Computed values

Within HSE06 hybrid DFT, ScNiAl in P31m is found to have a density of states N(E) averaged over approximately EF ± 0.4 eV of 0.545 states/eV per atom.
Within r2SCAN meta-GGA, NiCu₄Ag₂Zn in P4/mmm is found to have a density of states N(E) averaged over approximately EF ± 0.4 eV of 0.349 states/eV per atom and an excess enthalpy over a mechanical mixture of P4/mmm NiCu₆Zn and P4/mmm NiAg₆Zn of 66.72 meV atom⁻¹.
Mg₂NiAg in Fm3̄m was studied in DFT (PBEsol), where its density of states N(E) averaged over approximately EF ± 0.4 eV equals 0.421 states/eV per atom.
Within HSE06 hybrid DFT, a neutral O interstitial in cubic perovskite SrFeO3 in Pm-3m (35-atom cell) is found to have a density of states N(E) averaged over approximately EF ± 0.4 eV of 0.073 states/eV per atom, a degree of spin polarisation around EF of 99.87 %, a total spin moment per cell of 28 μ_B and a maximum site-projected spin moment of 3.678 μ_B.
A neutral P vacancy (site 2 of 2) in GaAl6P3As4 in P-1 (28-atom cell) was studied in OFR2, where its density of states N(E) averaged over approximately EF ± 0.4 eV equals 0.212 states/eV per atom.
In experiments on Fe3Ge (Pm-3m), the ordered moment is 2.2 μB (for Fe, magnetization and Mossbauer spectroscopy). D03 Fe₃Ge was studied in r2SCAN+rVV10, where its density of states N(E) averaged over approximately EF ± 0.4 eV equals 0.787 states/eV per atom, its degree of spin polarisation around EF equals -50.80 % and its maximum site-projected spin moment equals 2.704 μ_B.
Within HISS, substitutional hafnium on the calcium site in Ba₃Ca in C2/m (1 in every 8 substituted) is found to have a density of states N(E) averaged over approximately EF ± 0.4 eV of 1.352 states/eV per atom.
Ag substituting for Mo in Ta3W2Mo in Cmmm (16.7% Ag) was studied in r2SCAN+SOC, where its density of states N(E) averaged over approximately EF ± 0.4 eV equals 0.668 states/eV per atom.